{"compound": "Au3Cu2Ag", "space_group": "C2/m", "method": "LDA", "theoretical Eg [eV]": 0.00}
{"compound": "ordered In0.6Ga0.2Al0.2N", "space_group": "R3m, #160", "method": "r²SCAN", "theoretical Eg [eV]": 0.56}
{"compound": "ordered Sc0.5Al0.5YN2", "space_group": "R-3m, #166", "method": "r²SCAN", "theoretical Eg [eV]": 0.69}
{"compound": "In2GaNAs2", "space_group": "I-4m2, #119", "method": "rSCAN", "theoretical Eg [eV]": 0.00}
{"compound": "ZrGe2O6", "space_group": "P-31m, #162", "method": "r2SCANh", "theoretical Eg [eV]": 5.08}
{"compound": "Sc3CoPd2", "space_group": "P4/mmm, #123", "method": "HSE06", "theoretical Eg [eV]": 0.00}
{"compound": "MgCdZn2O4", "space_group": "I-42m", "method": "DD-RSH-CAM", "theoretical Eg [eV]": 3.83}
{"compound": "LaZrN2", "space_group": "R-3m, #166", "method": "r2SCAN+D3(BJ)+SOC", "theoretical Eg [eV]": 0.00}
{"compound": "La2CdCuSi2", "space_group": "P-6m2", "method": "r2SCAN+D4", "theoretical Eg [eV]": 0.00}
{"compound": "ordered Ge0.5Si0.5C", "space_group": "R3m, #160", "system": "uniaxial strain ε = -0.5% along [0001]", "method": "GFN1-xTB (tight binding)", "theoretical Eg [eV]": 0.75}
{"compound": "ordered CsPbBr1.5Cl1.5", "space_group": "Cm, #8", "method": "B3LYP", "theoretical Eg [eV]": 4.41, "measured": "CsPbBr1.5Cl1.5 (alloy, Pnma): band gap = 2.72 eV"}
{"compound": "CdHgZnSe3", "space_group": "Pmm2, #25", "system": "in the unit cell of CdHgZnS3", "method": "PBEsol", "theoretical Eg [eV]": 0.33}
{"compound": "SrP2O6 (strontium metaphosphate)", "space_group": "C2/m, #12", "method": "HSE06", "theoretical Eg [eV]": 6.16, "measured": "SrP2O6 (amorphous): optical gap = 6.8 eV (metaphosphate glass, thin sample, edge at 180 nm, VUV transmission edge)"}
{"compound": "HfVI6", "space_group": "C2/m", "system": "+1.5% biaxial strain in the (0001) plane", "method": "HSE06+D3(BJ)", "theoretical Eg [eV]": 2.43}
{"compound": "NbCo3Al2", "space_group": "P4/mmm", "system": "at 5 GPa", "method": "HSE06", "theoretical Eg [eV]": 0.00}
{"compound": "Ag2Al2Se3S", "space_group": "C2", "method": "HSE06", "theoretical Eg [eV]": 2.48}
{"compound": "CdZnTe2", "space_group": "P3m1", "system": "on the lattice of PbZnTe2", "method": "MVS", "theoretical Eg [eV]": 0.00}
{"compound": "KTaO3 (potassium tantalate)", "space_group": "Pm-3m, #221", "method": "rev-vdW-DF2", "theoretical Eg [eV]": 2.14, "measured": "band gap = 3.5 eV (n-type)"}
{"compound": "CF5NS2", "space_group": "P-1", "system": "at 1 GPa", "method": "r2SCAN+D3(BJ)", "theoretical Eg [eV]": 3.54}
{"compound": "Cu3PS4 (copper thiophosphate)", "space_group": "Pmn21, #31", "method": "LDA", "theoretical Eg [eV]": 1.16}
{"compound": "Na2LiH2At", "space_group": "I4/mmm, #139", "method": "HISS", "theoretical Eg [eV]": 4.32}
{"compound": "HfSeTe", "space_group": "P3m1, #156", "system": "external pressure of 6 GPa", "method": "BEEF-vdW", "theoretical Eg [eV]": 0.00}
{"compound": "Pt4S2Se5Te", "space_group": "P3m1", "system": "+0.5% biaxial strain in the (0001) plane", "method": "HSE06+D3(BJ)", "remark": "doubtful: it relaxed to a cell whose proportions differ from the given one's by over 8%", "theoretical Eg [eV]": 0.00}
{"compound": "Ga2AlPSb2", "space_group": "Imm2", "system": "on the lattice of Ga2AlPAs2", "method": "HSE06", "theoretical Eg [eV]": 0.96}